Calculated properties

ordered Cs0.5Rb0.5Cl [Fm-3m] was studied in r2SCAN+rVV10, where its computed band gap Eg equals 5.97 eV.
Cs2CuAs [Cmcm] was studied in r2SCAN meta-GGA, where its enthalpy of formation equals -0.43 eV per atom.
CaTl2As2 [R-3m] was studied in r2SCAN+rVV10, where its ρ equals 7.11 g/cm³, its cohesive energy equals 3.10 eV per atom and its N(EF) equals 0.07 per eV per atom.
K4MgFeSe4 [I222] was studied in r2SCAN meta-GGA, where its ρ equals 3.04 g/cm³, its formation energy ΔEcp relative to the most competing phases equals 31 meV/atom and its cohesive energy equals 3.22 eV per atom.
Within r2SCAN meta-GGA, MgZrN2 [P4/mmm] is found to have a cell volume per atom of 11.3 Å³/atom.
MgHgSiS4 [I-4] was studied in DD-RSH-CAM with spin-orbit coupling, where its computed band gap Eg equals 3.86 eV.
Within r2SCAN+D4, HgHCl [P4/nmm] is found to have a net magnetic moment μ of 0.00 μB/atom.
Within HSE06 hybrid DFT, SnIF [P4/nmm] is found to have a computed band gap Eg of 2.22 eV.
Within r2SCAN meta-GGA, LuCu2O4 [I41/a] is found to have an enthalpy of formation of -1.89 eV per atom.
SrAg2SiS4 [I222] was studied in r2SCAN meta-GGA, where its ρ equals 4.34 g/cm³, its formation energy ΔEcp relative to the most competing phases equals -15 meV/atom and its cohesive energy equals 4.02 eV per atom. Measurements on SrAg2SiS4 (tetragonal, I-42m) find a density of 4.379 g/cm³ (X-ray density).
Within r2SCAN meta-GGA, Ca2BC2N2(CN) [R3m] is found to have an enthalpy of formation of -0.29 eV per atom.
CdSe2O5 [C2/c] was studied in r2SCAN+rVV10, where its incompressibility equals 44 GPa.
LaMnGa3 [I4mm] was studied in r2SCAN meta-GGA, where its enthalpy of formation equals -0.49 eV per atom.
Within r2SCAN+rVV10, RuReCl6 [P-31m] is found to have a cell volume per atom of 23.3 Å³/atom.
Within HSE06 hybrid DFT, RbSbO3 [R-3] is found to have a computed min. direct gap of 4.48 eV.
Within GGA-PBE, CrSiB [Cmcm] is found to have an enthalpy of formation of -0.28 eV per atom.
Within r2SCAN meta-GGA, rock-salt NdSb is found to have a cell volume per atom of 32.8 Å³/atom. Measurements on it find a volume of 31.70 Å³/atom (diffraction).
LiRhTl2 [Fm-3m] was studied in GGA-PBEsol, where its enthalpy of formation equals -0.15 eV per atom.
Li3Ga(BO3)2 [P-1] was studied in r2SCAN meta-GGA, where its enthalpy of formation equals -2.43 eV per atom.
Fe2VO4 [Imma] was studied in r2SCAN+U+rVV10, where its cell volume per atom equals 10.7 Å³/atom.
Hf5Si3C [P63/mcm] was studied in r2SCAN meta-GGA, where its ρ equals 11.06 g/cm³, its formation energy ΔEcp relative to the most competing phases equals 27 meV/atom, its cohesive energy equals 6.81 eV per atom and its N(EF) equals 0.51 per eV per atom.
Within r2SCAN meta-GGA, BaMnPdAs2 [P4/mmm] is found to have a net magnetic moment μ of 0.00 μB/atom.
GdTaO4 [P2/c] was studied in r2SCAN+rVV10, where its G equals 77 GPa and its Young's modulus E equals 199 GPa.
ClF3 [Imm2] was studied in derived from diffusion Monte Carlo on cohesion (with LDA's fixed nodes, against r2SCAN+rVV10), where its downward DMC correction to the cohesive energy equals 0.28 eV per atom.